First-principles data

Q: What does GW (G₀W₀@r2SCAN) give for orthorhombic CaInCl$_{3}$ in Cmcm (same cell size and shape as CaInBr$_{3}$)?
A: The theoretical direct gap E$_{g}$,dir is 5.655 eV.

In experiments on Cs2ZrCl6 (Fm-3m), the optical gap is 4.77 eV (nanostructure, UV-visible absorption onset).
Task: estimate the MS1 result for trigonal cesium zirconium chloride in P$\bar{3}$m1 ([1$\bar{1}$00] axis strained uniaxially by +1%).
Answer: theoretical direct gap E$_{g}$,dir 4.199 eV

Measurements on unstrained LuVO4 (I41/amd) find a band gap of 3.87 eV (luminescence excitation spectra).
Q: What does mBEEF give for scheelite-type LuVO4 in I41/a (-1% biaxial strain in the (110) plane)?
A: The theoretical direct gap E$_{g}$,dir is 2.852 eV.

Q: What does HSE06 hybrid DFT give for Na2LiRhCl6 in R3 (+1.6% uniaxial strain along [0001])?
A: The theoretical direct gap E$_{g}$,dir is 3.736 eV.